Calculated properties

According to r²SCAN, FeCoPd6 (space group P4/mmm) has a V/N of 14 Å^3/atom.

According to r²SCAN, Zr5Sn3 (space group P63/mcm) has a V/N of 23 Å^3/atom.

At the r²SCAN level, Ni4Ga3Al (space group Cm) (spin-restricted) shows a V/N of 13 Å^3/atom.

According to r²SCAN, Ti5NbC5 (space group C2/m) has a V/N of 11 Å^3/atom.

According to HSE, In2GeS (space group I-42d) has a V/N of 28 Å^3/atom.

According to r2SCAN+rVV10, Ba5Bi2O2 (space group C2/m) has a V/N of 34 Å^3/atom.

At the r2SCAN+rVV10 level, Mg2HgZn2Se5 (space group I-4m2) shows a V/N of 25 Å^3/atom.

At the r2SCAN+rVV10 level, NaLiZnTe2 (space group I-4m2) shows a V/N of 26 Å^3/atom.

At the r2SCAN+U level, LiMnFeO4 (space group Imma) shows a V/N of 10 Å^3/atom.

According to r2SCAN+rVV10, LiIn (space group Fd-3m) has a V/N of 20 Å^3/atom. In the lab, it shows a volume of 19.53 Å³/atom (diffraction).

According to r²SCAN, Na3BiO4 (space group P2/c) has a V/N of 13 Å^3/atom. When it is measured, the volume is 13.08 Å³/atom (diffraction).

According to HSE, MgHfO3 (space group R-3) has a V/N of 11 Å^3/atom.

According to r²SCAN, CaMg2Cu2 (space group C2/m) has a V/N of 21 Å^3/atom.

According to HSE, Gd3InO6 (space group Ia-3) has a V/N of 15 Å^3/atom.

According to r²SCAN, ThNi2In2 (space group P21/m) has a V/N of 20 Å^3/atom.

At the GGA-PBEsol level, CaZn2 (space group P63/mmc) shows a V/N of 19 Å^3/atom.